Compound; Symmetry; Case; Functional; Remark; Cell volume per atom [A^3/atom]; measured
AlCu2Ag; Imm2; ε_[001] = -0.8%, uniaxial; PET-MAD-S 1.6 (machine-learned potential); -; 13.6; -
Ti6HfN7; C2/m; ε_[001] = -1.6%, uniaxial; SevenNet-0 (machine-learned potential); -; 9.9; -
Nb3TaP4; C2/m; -; r2SCAN; -; 16.3; -
NiCo2NbSi2; Pmn21; -; PBEsol; -; 12.0; -
Pt6SiGe2; P-6; -; PBE; -; 15.6; -
orthorhombic NiGe; Pnma; -; PET-OMAD-S (machine-learned potential); -; 13.1; volume = 13.40 Å³/atom (diffraction)
ReMo2TiS8; Imm2; ε_[100] = +0.5%, uniaxial; PBE+D3(BJ); -; 17.3; -
TiTaN2; P-6; -; PET-OMAD-S (machine-learned potential); -; 10.8; -
BiSrO2Cl; Cmcm; -; PBEsol; -; 19.5; -
InGaO3; Cm; +1% uniaxial strain along [010]; PBE; -; 12.8; unstrained InGaO3 (P63/mmc): volume = 11.42 Å³/atom (diffraction)
PbSiGe2; P3m1; -; PBE; -; 27.1; -
Ba2ZrTiO6; P4/mmm; -0.75% biaxial strain in the (001) plane; rigid-ion Morse (force field); -; 13.6; -
PtCo5Fe6; Pmmm; -; PBEsol; -; 11.4; -
B2 InPd; -; -; r2SCAN; -; 17.5; -
Co4WTi; F-43m; (111) biaxial strain, ε = +2.25%; PBE; -; 12.4; -
CrSr2As2O9; P21/m; -; PBE+U; -; 14.4; -
Sb2Te3; C2/c; P = 2 GPa; rev-vdW-DF2; -; 31.1; Sb2Te3 (R-3m) at ambient pressure: volume = 31.24 Å³/atom (diffraction)
FeGaO3; R32; (11-20) biaxial strain, ε = +1.2%; PBE; not the ground state; 10.5; -
SrO; P63/mmc; input structure: wurtzite (B4); rigid-ion Morse (force field); -; 21.0; SrO (Fm-3m): volume = 17.01 Å³/atom (diffraction)
AlNbO4; P21; -; SevenNet-l3i5 (machine-learned potential); -; 10.2; -
MgZn7S6Se2; P3m1; +3% biaxial strain in the (0001) plane; PBEsol; -; 21.2; -
Hf2SnGeO8; Cmm2; -; PBEsol; -; 11.6; -
CaZrSn2Si2; Imm2; -; PBE; -; 23.9; -
NiPt3O4; R-3; -; PBE+U; -; 11.8; -
Hf2LaKO6; Amm2; P = 4 GPa; SevenNet-0+D3(BJ) (machine-learned potential); -; 13.5; -
Ti; P6/mmm; -; MEAM (force field); -; 17.7; Ti (P63/mmc): volume = 17.66 Å³/atom (diffraction)
SbGa2N3; P3m1; -; LDA; -; 12.8; -
Ni3Pt2Fe4Mn; Pm; ε_[010] = +1%, uniaxial; PBE; -; 12.7; -
Hf3Si3N8; C2; P = 10 GPa; PBEsol; -; 10.9; -
As2AlB3N6; P3m1; at 6 GPa; PBE+D3(BJ); -; 9.8; -
VNbS4; Cmmm; at 4 GPa; PET-OMat-S (machine-learned potential); -; 18.5; -
TiHf2O6; Immm; -; PBE; -; 10.4; -